According to PBE+D3, a substitutional B impurity at the Si site (site 1 of 2) in GeSi3O8 in P2/m (1 in 12) (remark: doubtful: it includes the strain energy of another functional's geometry) has a substitution energy E_sub of 5.16 eV.

At the PBE+D3(BJ) level, SnCs2F6 in P-3m1 (remark: doubtful: it includes the strain energy of another functional's geometry) shows a formation energy of -2.91 eV per atom.

At the GGA-PBE level, a substitutional Al impurity at the W site in WSiO4 in I-4m2 (1 in 4) shows a substitution energy E_sub of -4.95 eV.

According to PET-OMAD-S (machine-learned potential), ZnCd2S3 in F222 has a volume of 22.8 Å^3/atom.

At the EAM (force field) level, Ni2Pd3Co in C2/m shows a lowest q = 0 optical phonon frequency ν_opt (minus sign if imaginary) of 73.87 cm⁻¹.

According to LDA, Sn9Si7 in Cm has a Voigt–Reuss–Hill shear modulus of 39.88 GPa, a Young's modulus (Voigt–Reuss–Hill average) of 98.78 GPa, a VRH Poisson's ratio of 0.238 and a calculated Vickers hardness (empirical relation) of 6.022 GPa.

According to r2SCAN+D3(BJ), a 2D slab of AgP2VSe6 in C2 (1 layer) has a largest atomic spin magnetic moment of 1.955 μ_B.

According to rev-vdW-DF2, ScGeBiTe4 in R3m has a directionally averaged hole effective mass (harmonic mean) of 0.244 m0.

At the GGA-PBE level, PbSi3C3Sn in Pm shows a formation energy of 0.45 eV per atom.

At the HSE06@PBE level, a substitutional Ge impurity at the B site in KBBF (Be2KBO3F2) in R32 (1 in 4) shows a calculated maximum gap around the Fermi energy of 3.488 eV, a calculated HOMO-LUMO gap of 2.271 eV, a net spin magnetisation per cell of 1 μ_B and a largest atomic spin magnetic moment of 0.200 μ_B. In the lab, undoped Be2KBO3F2 (R32) shows an optical gap of 9.7 eV (7 K, lowest).

At the GGA-PBEsol level, a neutral Zr monovacancy in TiZrHfN3 in Imm2 (30-atom cell, from the pure elements) shows a formation enthalpy of 3.09 eV.

According to SCAN, LaCe2Ir9 in R3m has a calculated band gap Eg of 0.00 eV.

At the r²SCAN level, a neutral Re monovacancy (site 1 of 2) in C14 Laves phase Re2Zr (36-atom cell, Re-rich) shows a formation enthalpy of 3.01 eV.

At the r²SCAN level, a substitutional B impurity at the Si site (next to 1 Ge and 3 Si) in SnGeSi in P3m1 (12.5% B) shows a DOS within ~0.4 eV of EF of 0.128 states/eV per atom.

At the PBE+D3 level, a 2D slab of Sb2OTe2 in C2/m (2 layers) shows a directionally averaged hole effective mass (harmonic mean) of 0.497 m0.

According to GGA-PBE, the (0 0 1) facet of simple cubic Ge in Pm-3m (10.8 Å film) has a work function of 4.15 eV. Measurements on Ge (diamond, Fd-3m) find a work function of 4.7 eV ((001) face, UPS).

At the HSE06@PBE level, the (0 1 0) facet of SnPb2Se2Te in Imm2 (6.2 Å film) shows an electron affinity (EA) of 3.09 eV.

According to SevenNet-l3i5 (machine-learned potential), a neutral Se monovacancy in Ga2TeSe in P-6m2 (32-atom cell, from the pure elements) (remark: doubtful: it includes the strain energy of another functional's geometry) has a formation enthalpy of 2.32 eV.

According to rev-vdW-DF2, a substitutional N impurity at the S site in orthorhombic GeS in Pnma (1 in 16) has a cell length a of 10.48 Å, a length of lattice vector b of 3.598 Å, a c-axis lattice parameter of 4.395 Å, a ⟨dNN⟩ (dopant site, 3-fold coordination) of 1.944 Å and a change in average atomic volume of -1.219 %.

At the GGA-PBEsol level, a 2D slab of InSbS2Te (remark: doubtful) shows an electron affinity (EA) of 5.13 eV.

At the GGA-PBEsol level, the (1 0 0) facet of VHfO4 in Cmmm (6.5 Å film) shows an ionization potential of 6.09 eV.

At the GGA-PBEsol level, the (1 1 1) facet of fcc Au (7.1 Å film) (remark: doubtful) shows a DOS within ~0.2 eV of EF of 0.313 states/eV per atom.

According to PBE0@PBE, the (11-20) surface of BiSb in R3m (11.2 Å film) (remark: doubtful: the step to a band edge, which was taken from another method's bands, may not hold here) has an ionization potential of 4.73 eV.

At the HSE level, GaInP2 in P3m1 shows a calculated band gap Eg of 1.45 eV. Experimentally, Ga0.5In0.5P (alloy, F-43m) has a band gap of 1.9 eV (298 K, direct, random alloy (disordered Ga/In)).